First-principles data

formula & space group & system & method & result & measured \\
\hline
NiReGe & F$\bar{4}$3m & - & DFT-PBEsol & mass per unit volume 12.09 g/cm^3; average nearest-neighbor distance 2.420 angstrom; unit cell dimension a 5.588 angstrom; Ge-site bond length averaged over the 4 nearest neighbours 2.420 angstrom & - \\
ordered Mg$_{0.75}$Zn$_{0.25}$S & R$\bar{3}$m & at 6 gigapascals & DFT-PBEsol & calculated energy gap 1.77 eV & - \\
GaIn$_{3}$TeSe$_{3}$ & Pm & biaxial ε$_{∥}$ = -0.75%, (001) plane & PBE0@PBE & calculated energy gap 1.70 eV & - \\
SnHfSe$_{4}$ & - & two-dimensional (2D) nanosheet & DFT-PBE & density of states within about 0.2 eV of the Fermi energy 0.187 states/eV per atom & - \\
Mg$_{2}$Ge$_{3}$O$_{8}$ & P6$_{3}$mc & - & SevenNet-l3i5 (machine-learned potential) & formation energy per atom -1.98 eV per atom & - \\
ordered Ga$_{0.75}$Al$_{0.25}$N & Pm & biaxial ε$_{∥}$ = -0.75%, (001) plane & DFT-PBE & unit cell dimension a 5.155 angstrom; lattice parameter b 3.171 angstrom; lattice constant c 5.557 angstrom; mass per unit volume 5.340 g/cm^3; average nearest-neighbor distance 1.929 angstrom; shortest center-to-vertex distance in the Al coordination polyhedron 1.901 angstrom & - \\
Pb$_{3}$S$_{2}$Se & P$\bar{3}$m1 & biaxial ε$_{∥}$ = -2%, (0001) plane & DFT-PBEsol & ε$_{zz}$ (z normal to the (0001) plane) 2.184 % & - \\
rock-salt RbBr & - & - & DFT-PBEsol & V/N 40.1 Å³/atom & volume = 40.65 Å³/atom (diffraction) \\